| Compound | Space group | System | Theory | Remark | Result | measured |
|---|---|---|---|---|---|---|
| Sn2ZnO3 | P-3m1 | - | SCAN | - | mean density of states in a window of roughly ±0.2 eV centred on E_F 0.130 states/eV per atom | - |
| Si2CSn | Fmm2 | uniaxial [001] strain of +1% | LAK | - | elastic strain energy 0.896 meV atom⁻¹; uniaxial tensile stress (negative in compression) 1.632 GPa | - |
| diamond cubic elemental tin | - | +2% axial strain along [111] at fixed cross-section | PBE | - | mean density of states in a window of roughly ±0.2 eV centred on E_F 0.086 states/eV per atom; elastic strain energy 3.066 meV atom⁻¹; uniaxial tensile stress (negative in compression) 1.335 GPa | - |
| RuCoSi | F-43m | - | PBEsol | without LO-TO splitting | maximum zone-center phonon frequency (no LO-TO splitting) 312 cm⁻¹ | - |
| 2H-SiGe | - | (0001)-plane biaxial strain: -0.8% | PBEsol | - | m_h* (harmonic average over directions) 0.177 m_e; arithmetic mean of the Voigt and Reuss shear moduli 57.81 GPa; E_Hill 141.8 GPa; elastic stiffness coefficient c11 175.0 GPa; elastic stiffness coefficient c12 50.51 GPa | - |
| B3N2P | I-4m2 | - | PBE | - | formation energy from the elements -0.49 eV atom⁻¹ | - |
| YGaN2 | P3m1 | (0001)-plane biaxial strain: -1% | PBEsol | - | cell volume per atom 14.5 Å³ per atom | - |
| rock-salt BaSe | Fm-3m | - | PET-OMat-S (machine-learned potential) | - | isotropic average of the lattice thermal conductivity tensor at 300 K 6.590 W/(m K); Tr(κ_L)/3 at 300 K with zero isotopic mass variance 6.723 W/(m K) | - |
| fcc gold | - | 4 GPa | PBEsol | - | cell volume per atom 16.6 Å³ per atom | Au (Fm-3m) at ambient pressure: volume 16.88 Å³/atom (293 K, diffraction) |
| L12 AuPd3 | - | - | PET-OMAD-S (machine-learned potential) | - | K_0 173 GPa | - |
| IrCuAl2 | P4/mmm | same cell size and shape as NiCuAl2 | LDA | - | lowest Γ-point phonon frequency excluding acoustic modes (imaginary reported as negative) 145.4 cm⁻¹ | - |
| TiTaCu2 | Pmmm | - | PBEsol | - | lowest Γ-point phonon frequency excluding acoustic modes (imaginary reported as negative) 107.9 cm⁻¹; electron-phonon interaction constant lambda 0.646; electron mean free path at 300 K 3.831 nm | - |